DFT results

| Crystal | Symmetry | System | Theory | Remark | Result | experiment |
|---|---|---|---|---|---|---|
| Pd7Te | Fm-3m | neutral Pd-on-Te antisite, 32-atom cell, Te-rich | SCAN | doubtful: it includes the strain energy of another functional's geometry | defect formation enthalpy ΔH_f 1.16 eV | - |
| Sr₂YScAu₄Zn₄ | C2/m | - | PBEsol | - | K_0 66 GPa | - |
| Ti₆V₂FePt₃N₃ | C2/m | - | rMS-RPBEl | - | net magnetization 0.31 Bohr magnetons per atom | - |
| Zn₄Se₃Te | Pmm2 | neutral vacant selenium site (site 1 of 2), relative to the pure elements, supercell of 32 atoms | r2SCAN+rVV10+SOC | - | defect formation enthalpy ΔH_f 2.74 eV | - |
| Ca₂SnTe₃(112̄0) | P3̄m1 | 6.7 Å thick film | PBEsol | - | calculated E_g^dir 0.188 eV | - |
| Ac2SiBr2 | P-3m1 | sheet, 3 layers | N12 | - | conduction band minimum below the vacuum level 4.06 eV | - |
| La2Co2Ge2N | C2/m | (010) surface, 3.9 Å film | r2SCAN | - | vacuum work function 3.57 eV | - |
| Sc2PdAu | P4/mmm | neutral Au-on-Sc antisite, 32-atom cell | SOGGA11 | - | mean density of states in a window of roughly ±0.4 eV centred on E_F 0.663 states/eV per atom | - |
| WMoSSe₃ | P2₁/m | isolated sheet, N = 4 layers | r2SCAN+D3(BJ) | - | cleaving energy 0.49 J m-2 | - |
| CaY₃Si₈ | P4̄m2 | neutral vacant silicon site (site 2 of 4), supercell of 48 atoms | HSE06 | - | mean density of states in a window of roughly ±0.4 eV centred on E_F 0.280 states/eV per atom | - |
| calcium iodide | R3̄m | isolated sheet, 1 ML | PBEsol+D3(BJ) | - | VBM depth below vacuum 6.69 eV | - |
| Zr₃RuRh₂ | P3̄m1 | - | PET-OMAD-S (machine-learned potential) | - | lowest zone-centre optic mode frequency (negative when imaginary) 69.73 1/cm | - |
| Ti₂Nb₂CN₃(110) | P4/mmm | 8.6 Å thick film | r2SCAN+D3(BJ) | - | γ_surf 1.92 J m-2 | - |
| β-tellurium trioxide(101̄0) | - | 7.2 Å thick film | r2SCAN | - | VBM depth below vacuum 8.54 eV | - |
| PdAu₃Al | C2/m | neutral palladium-on-gold antisite defect (next to 4 Al, 8 Au and 1 Pd), relative to the pure elements, supercell of 30 atoms | HSE06 | doubtful: it includes the strain energy of another functional's geometry | defect formation enthalpy ΔH_f -0.96 eV | - |
| ZrTiB₄(112̄0) | P6/mmm | 9.3 Å thick film | HSE12s | - | vacuum work function 4.23 eV | - |
| W₃Cr₂N₅ | P6̄m2 | neutral vacant chromium site, supercell of 40 atoms | r2SCAN | - | mean outward relaxation of the nearest neighbours around the defect 0.106 Å; maximum host-atom displacement 0.371 Å | - |
| CaMg₅La₂ | I4/mmm | - | mTASK | - | mean density of states in a window of roughly ±0.2 eV centred on E_F 0.446 states/eV per atom | - |
| 1T-platinum disulfide | - | substitutional iridium on the platinum site, 1-in-9 replacement | HSE06+D3(BJ) | - | calculated maximum gap around the Fermi energy 0.811 eV; calculated energy gap between occupied and unoccupied states 0.000 eV | undoped PtS2 (P-3m1): band gap = 0.7 eV (powder, quoted from Hulliger) |
| YbHg₂(112̄0) | P6/mmm | 9.7 Å thick film | HSE06 | doubtful | mean density of states in a window of roughly ±0.2 eV centred on E_F 0.614 states/eV per atom | - |
| Gd₃CuO₆(110) | P1̄ | 5.9 Å thick film | HISS | - | VBM depth below vacuum 7.01 eV | - |
| HfSeTe | P3m1 | substitutional bromine on the selenium site (site 1 of 4), 1-in-16 replacement | HSE12s | - | mean density of states in a window of roughly ±0.4 eV centred on E_F 0.192 states/eV per atom | - |
| MoRuAl4 | Cmmm | - | PBEsol | - | cell length a 4.507 Å; b-axis length 8.482 Å; c-axis lattice parameter 4.522 Å; volumetric mass density 5.858 g/cm³; average nearest-neighbor distance ⟨d_NN⟩ 2.624 Å; min. internuclear distance 2.620 Å | - |
| Ti₃TaAl₂N₂ | P3m1 | neutral interstitial nitrogen, supercell of 32 atoms | r2SCAN | - | maximum host-atom displacement 0.157 Å | - |
| PdZrMoSe₆ | Cm | isolated sheet, 1 ML | r2SCAN+D3(BJ) | - | ΔH_f -0.65 eV atom⁻¹ | - |
| FePd₉Ag₂ | P4/mmm | neutral hydrogen in an interstitial position, relative to the pure elements, supercell of 24 atoms | MS0 | doubtful: it includes the strain energy of another functional's geometry | defect formation enthalpy ΔH_f -0.05 eV | - |
| Sc₂RhGa₈ | Cmmm | - | r2SCAN-L | - | mean density of states in a window of roughly ±0.4 eV centred on E_F 0.329 states/eV per atom | - |
| Pb₄SSeTe₂(010) | Cm | 11.0 Å thick film | PBEsol | - | γ_surf 0.41 J m-2 | - |
| V2Ru3Ir3 | Pm | neutral V-on-Ru antisite (site 1 of 3), 32-atom cell, from the pure elements | r2SCAN | - | defect formation enthalpy ΔH_f -0.59 eV | - |
| La2SiO5 | P21/c | Hf substituting for La (7-fold site), 1 in 8 | r2SCAN0 | - | calculated maximum gap around the Fermi energy 5.088 eV; calculated energy gap between occupied and unoccupied states 2.084 eV; net spin magnetic moment per cell 1 Bohr magnetons | La2SiO5 (P21/c): optical gap = 4.94 eV (undoped, indirect-allowed Tauc plot, diffuse reflectance) |
| CsRbVF₂Br₄ | I4̄m2 | - | LDA+U | - | largest local magnetic moment (spin contribution) 1.027 Bohr magnetons | - |
| W₃Ni₂N | P4₁32 | substitutional phosphorus on the nitrogen site, 1-in-4 replacement | r2SCAN | - | cell length a 6.726 Å; average distance from the impurity site to the 6 nearest atoms 2.259 Å; ΔV/V (per-atom volumes) 4.617 % | - |